First-principles data

Within DFT (PBEsol), Ga2CoZr6 (No. 189) is found to have a ΔH_f of -0.4 eV atom⁻¹.
GaAlPSb (P3m1) was studied in r2SCAN meta-GGA, where its ΔH_f equals -0.3 eV atom⁻¹.
SnZnO2 (Cmc21) was studied in DFT-LDA (remark: doubtful: it includes the strain energy of another functional's geometry), where its ΔH_f equals -1.4 eV atom⁻¹.
Within PET-MAD-S 1.6 (machine-learned potential), NbTaSi2 (Cmmm) is found to have a ΔH_f of -0.3 eV atom⁻¹.
Ga2NP (No. 8) was studied in DFT (PBEsol), where its ΔH_f equals -0.3 eV atom⁻¹.
δ-AuSn (P63/mmc) was studied in DFT (PBE), where its ΔH_f equals -0.2 eV atom⁻¹. Experimentally, it has a formation enthalpy of -31 kJ/mol (nickel arsenide structure).
FeSi-type RuGe was studied in DFT (PBE), where its ΔH_f equals -0.3 eV atom⁻¹.
Pb3SnSe3Te (No. 6) was studied in DFT-LDA, where its ΔH_f equals -0.4 eV atom⁻¹.
Within DFT-LDA, Co2Si (dicobalt silicide) (No. 194) (remark: doubtful: it includes the strain energy of another functional's geometry) is found to have a ΔH_f of -0.5 eV atom⁻¹. Experimentally, Co2Si (Pnma) has a formation enthalpy of -123 kJ/mol (powder, 298 K, Knudsen effusion mass spectrometry).
WC-type niobium mononitride (No. 187) was studied in DFT (PBE), where its ΔH_f equals -1.2 eV atom⁻¹. In the lab, NbN (phase not stated) shows a formation enthalpy of -236.4 kJ/mol, or -1.225 eV/atom (298.15 K).
Within DFT (PBEsol), SnCdLa2O6 (No. 123) is found to have a ΔH_f of -2.2 eV atom⁻¹.
AlCu2Ag (No. 160) was studied in r2SCAN meta-GGA, where its ΔH_f equals -0.1 eV atom⁻¹.